Simulation summary

With optB88-vdW, we obtain for NbAuAg in Cmme a density of states within about 0.2 eV of the Fermi energy of 0.386 states/eV per atom.
With SevenNet-0 (machine-learned potential), we obtain for ordered In0.5Ga0.5As0.75Sb0.25 in P3m1 a lowest zone-center optical phonon frequency (negative if imaginary) of 28.26 1/cm.
With optB88-vdW, we obtain for ordered Sr0.5Ca0.5O in I4_1/amd a formation energy of -3.29 eV/atom.
With SOGGA, we obtain for BaSF in C2/m an atomic volume of 21.6 Å³ per atom. Experiment gives it a volume of 22.68 Å³/atom (293 K, diffraction).
With r2SCAN, we obtain for CsSnH in Ama2 a K0 of 13 GPa.
Calculations on Li6NI3 in P-3m1 with PBEsol yield an atomic volume of 19.3 Å³ per atom.
Calculations on Cs3TaS4 in I-43m (keeping the Tl3TaS4 lattice) with HSE06 yield a computed direct band gap of 3.648 eV.
With LDA, we obtain for TlSbCl6 in C2/m an average electron effective mass of 1.16 m0.
With PBEsol, we obtain for Cu2Al in Cmcm an electron-phonon coupling strength λ of 0.258 and an average distance an electron travels between collisions at 300 K of 18.57 nm.
With r2SCAN, we obtain for Zr4CN in I-4m2 an atomic volume of 16.9 Å³ per atom.
Calculations on LaYO3 in P3m1 (-0.75% equibiaxial strain in (0001)) with r2SCAN (remark: without LO-TO splitting) yield an ω_max(Γ) of 492 1/cm.
Calculations on β-cristobalite-type GeO2 in I-42d (under uniaxial strain of +1.2% in the [001] direction) with r2SCAN yield a computed E_gap of 4.44 eV. Experimentally, unstrained GeO2 (amorphous) has an optical gap of 5.6 eV (absorption edge, fused glass).
With GAM, we obtain for Na2TlNbO4 in I-42m (-3% biaxial strain in the (001) plane) an E(ε) − E(0) of 3.581 meV/atom and a mean in-plane stress (negative in compression) of -1.067 GPa.
With PBEsol+DMFT, we obtain for α-MoTe2 (2 GPa) a maximum dynamically screened moment of a d shell in the paramagnetic state of 0.000 μ_B and a maximum instantaneous local moment of a d shell of 1.780 μ_B.
Calculations on TiW4 in R-3m with PBEsol+DMFT yield a maximum dynamically screened moment of a d shell in the paramagnetic state of 0.086 μ_B, a maximum instantaneous local moment of a d shell of 1.581 μ_B and a quasiparticle mass enhancement of 1.031.
With AFQMC, we obtain for SrAgPO4 in I-4 an atomisation energy per atom of 5.028 eV/atom.
With HISS, we obtain for β-SiC (+4.5% equibiaxial strain in (111)) a computed direct band gap of 5.932 eV. Experiment gives unstrained SiC (cubic, F-43m) a smallest direct gap of 6.0 eV (300 K).
Calculations on CdAlAsSe in R3m with HSE06 yield a computed E_gap of 1.96 eV.
With optB88-vdW, we obtain for ordered Hg0.4Zn0.6S0.4Te0.6 in Imm2 an atomic volume of 28.6 Å³ per atom.
With HSE06, we obtain for SnNbGe2 in Pmc2_1 a ΘD (elastic) of 332.0 K.
With PBEsol, we obtain for wurtzite CdS in P6_3mc (applied [0001]–[1-100] shear of +1.5%) (remark: without LO-TO splitting) an ω_max(Γ) of 296 1/cm. Measurements on CdS (F-43m) find a highest zone-centre phonon of 246 cm⁻¹ (film, 4.1 nm, 100 K, in situ resonant Raman).
With r2SCAN, we obtain for CaLa2VO6 in R-3 an atomic volume of 13.3 Å³ per atom.
With r2SCAN, we obtain for rock-salt BaTe in Fm-3m (at 2 GPa) a computed direct band gap of 2.238 eV.
With HSE06, we obtain for ZrTiSi in P4/nmm (remark: doubtful: it includes the strain energy of another functional's geometry) a relative total energy (P-62m phase taken as zero) of 42.81 meV/atom.